DFT results

PtBiSe (P3̄m1) by r2SCAN+rVV10 => E_f -0.21 eV atom⁻¹
TaTlS₃ (Pnma) by r2SCAN+rVV10 => volume per atom 23.0 Å^3/atom [measured: volume 22.97 Å³/atom (diffraction)]